MoCu2Al [F-43m]
functional: SevenNet-0 (machine-learned potential)
remark: without LO-TO splitting
maximum zone-center phonon frequency (no LO-TO splitting): 293 cm-1

NiCuAl2 [P4/mmm], +1% uniaxial strain parallel to [001]
functional: PET-OMat-S (machine-learned potential)
remark: without LO-TO splitting
maximum zone-center phonon frequency (no LO-TO splitting): 340 cm-1

ordered Cd0.5Zn0.5Te [P3m1], +1.5% (0001) biaxial strain
functional: bond-order (force field)
remark: without LO-TO splitting
maximum zone-center phonon frequency (no LO-TO splitting): 221 cm-1

Sr2HfNbO6 [I4/m]
functional: MACE-MPA-0 (machine-learned potential)
remark: without LO-TO splitting
maximum zone-center phonon frequency (no LO-TO splitting): 695 cm-1

Pb2AlTaO6 [P4/mmm]
functional: PBE
remark: without LO-TO splitting
maximum zone-center phonon frequency (no LO-TO splitting): 702 cm-1

InGaAl2N4 [P-42m], +6.75% [110]/[001] shear strain
functional: PBEsol
remark: without LO-TO splitting
maximum zone-center phonon frequency (no LO-TO splitting): 671 cm-1

YSbTeSe [R3m]
functional: SevenNet-l3i5 (machine-learned potential)
remark: without LO-TO splitting
maximum zone-center phonon frequency (no LO-TO splitting): 164 cm-1

Cu2InGaO4 [P-3m1], +2.4% biaxial strain in the (10-10) plane, other dimensions held
functional: PET-OMat-S (machine-learned potential)
remark: without LO-TO splitting
maximum zone-center phonon frequency (no LO-TO splitting): 624 cm-1

CsRbSbTlCl6 [F-43m]
functional: PET-MAD-S 1.6 (machine-learned potential)
remark: without LO-TO splitting
maximum zone-center phonon frequency (no LO-TO splitting): 262 cm-1

ordered Ge1.5Sn1.5N4 [Pm]
functional: PET-OMat-S (machine-learned potential)
remark: without LO-TO splitting
maximum zone-center phonon frequency (no LO-TO splitting): 807 cm-1

tetragonal zirconium oxysulfide [P4/nmm]
functional: PET-OMat-S (machine-learned potential)
remark: without LO-TO splitting
maximum zone-center phonon frequency (no LO-TO splitting): 542 cm-1

zinc telluride (ZnTe), -0.8% (001) biaxial strain
functional: PBEsol
remark: without LO-TO splitting
maximum zone-center phonon frequency (no LO-TO splitting): 185 cm-1
lab value: unstrained ZnTe (zinc blende, F-43m): highest zone-centre phonon = 177 cm⁻¹ (single crystal, 300 K, off-resonance Raman)

PtFeNiAl [F-43m]
functional: PET-OMat-S (machine-learned potential)
remark: without LO-TO splitting
maximum zone-center phonon frequency (no LO-TO splitting): 285 cm-1

Zr3Si3N8 [R3]
functional: SevenNet-l3i5 (machine-learned potential)
remark: without LO-TO splitting
maximum zone-center phonon frequency (no LO-TO splitting): 847 cm-1

molybdenum diboride (MoB2) [P6_3/mmc]
functional: r²SCAN
remark: without LO-TO splitting
maximum zone-center phonon frequency (no LO-TO splitting): 768 cm-1

RuPtAgAl [F-43m]
functional: PBEsol
remark: without LO-TO splitting
maximum zone-center phonon frequency (no LO-TO splitting): 255 cm-1

germanium-III, -1.2% uniaxial strain parallel to [110]
functional: CHGNet 0.3.0 (machine-learned potential)
remark: doubtful: it relaxed to a cell whose proportions differ from the given one's by over 8%; without LO-TO splitting
maximum zone-center phonon frequency (no LO-TO splitting): 167 cm-1
lab value: Ge (Fd-3m): highest zone-centre phonon = 300 cm⁻¹ (at room temperature, by Raman spectroscopy, on intrinsic Ge)

K2NaInAs2 [Ibam], at the lattice parameters of K2NaGaAs2
functional: PET-MAD-S 1.6+D3(BJ) (machine-learned potential)
remark: without LO-TO splitting
maximum zone-center phonon frequency (no LO-TO splitting): 236 cm-1

TaWNbP3 [Cm]
functional: PET-OMAD-S (machine-learned potential)
remark: without LO-TO splitting
maximum zone-center phonon frequency (no LO-TO splitting): 409 cm-1

WC-type niobium nitride, -2.4% (10-10) biaxial strain
functional: PET-OMat-S (machine-learned potential)
remark: without LO-TO splitting
maximum zone-center phonon frequency (no LO-TO splitting): 585 cm-1

TiTaCN [P4/mmm]
functional: PBE
remark: without LO-TO splitting
maximum zone-center phonon frequency (no LO-TO splitting): 605 cm-1

Ga3Li [Pm-3m], -2.4% biaxial strain in the (111) plane
functional: PBEsol
remark: without LO-TO splitting
maximum zone-center phonon frequency (no LO-TO splitting): 348 cm-1

carbon (C) [R-3]
functional: PBE
remark: without LO-TO splitting
maximum zone-center phonon frequency (no LO-TO splitting): 1250 cm-1
lab value: C (diamond, Fd-3m): highest zone-centre phonon = 1332 cm⁻¹ (single crystal, T2g, Raman)

VSSe, two-dimensional (2D) nanosheet, both in-plane lattice constants changed by +1%
functional: PET-OMat-S (machine-learned potential)
remark: without LO-TO splitting
maximum zone-center phonon frequency (no LO-TO splitting): 373 cm-1